A N_O center (3-fold site) in potassium sodium molybdenum oxide (K3NaMo2O8) in P-3m1 (1 in 24) was studied in GGA-PBEsol, where its substitution energy equals 5.27 eV.
Sn2BiSbSe5 in Cm was studied in PET-OMAD-S+D3(BJ) (machine-learned potential), where its shear modulus (Hill average) equals 16.87 GPa, its Young's modulus (Hill average) equals 44.87 GPa, its Poisson's ratio (Hill average) equals 0.330, its longitudinal speed of sound in a polycrystal equals 3.148 km/s, its transverse speed of sound in a polycrystal equals 1.585 km/s and its elastic Debye temperature equals 177.6 K.
The (100) face of hafnium titanium vanadium oxide (HfTiV2O8) in Cmmm (9.7 Å film) was studied in HSE (remark: doubtful: it includes the strain energy of another functional's geometry), where its surface energy equals 0.87 J/m2.
BaPt2As in I-42d was studied in GGA-PBEsol (remark: without LO-TO splitting), where its highest zone-center phonon equals 325 cm-1.
Within HSE, the (11-20) face of copper iridium sulfide (CuIrS2) in R-3m (7.1 Å film) (remark: doubtful: it includes the strain energy of another functional's geometry) is found to have a surface energy of 1.08 J/m2.
Zr8Al4CN3 in P-3m1 was studied in v2-sregTM, where its density of states within about 0.4 eV of the Fermi level equals 0.378 states/eV per atom.
A P_S center in magnesium silver titanium sulfide (MgAg2TiS4) in I-4 (1 in 16) was studied in HISS (remark: doubtful), where its calculated widest gap near the Fermi level equals 1.315 eV.
A V_Br (q = 0) center in a sheet of AgBrCl (36-atom cell) was studied in HSEsol (remark: doubtful: the run may have ended in a false, metastable or unconverged electronic or spin state), where its work function equals 7.00 eV.
Cr2Se2ClI in Pmm2 was studied in MS-B86bl, where its magnetic moment equals 1.00 μB/atom.
Within B3LYP, S substituting for O (next to 3 Cr and 2 Mg) in MgCr2O4 in Cmcm (1 in 24) (remark: not the ground state) is found to have a calculated widest gap near the Fermi level of 3.414 eV, a calculated gap between filled and empty levels of 3.414 eV, a net spin moment of the cell of 36 μB and a largest spin moment on one atom of 2.604 μB. When MgCr2O4 (Fd-3m) is measured, the optical gap is 1.95 eV (nanostructure, diffuse reflectance).
A Te_Se center (site 1 of 3) in Bi3AsSe3 in P2_1/m (1 in 12) was studied in HSE (remark: doubtful: the cells may differ in a second way, such as a distortion that only some of them made, so their differences needn't come from the stated change), where its calculated widest gap near the Fermi level equals 0.840 eV and its calculated gap between filled and empty levels equals 0.840 eV.
A neutral Cr-on-In antisite in a sheet of InCrS3 (20-atom cell) was studied in r²SCAN, where its net spin moment of the cell equals 15 μB and its largest spin moment on one atom equals 2.949 μB.
Within r²SCAN+SOC, a Se_Te center (8-fold site) in Ni6GeTe2 in I4mm (1 in 8) is found to have a density of states within about 0.4 eV of the Fermi level of 0.649 states/eV per atom.
Within SevenNet-l3i5 (machine-learned potential), a neutral La-on-Ca antisite (site 1 of 2) in Ca3Mg4La in P4/mmm (32-atom cell, from the pure elements) is found to have a formation energy of -0.06 eV.
Within r²SCAN, the (11-20) surface of Al5P2AsSb2 in R3m (4.1 Å film) is found to have a surface energy of 0.57 J/m2.
intermetallic Fe3RhPd2 in Cmmm was studied in GGA-PBEsol, where its magnetic moment equals 1.65 μB/atom.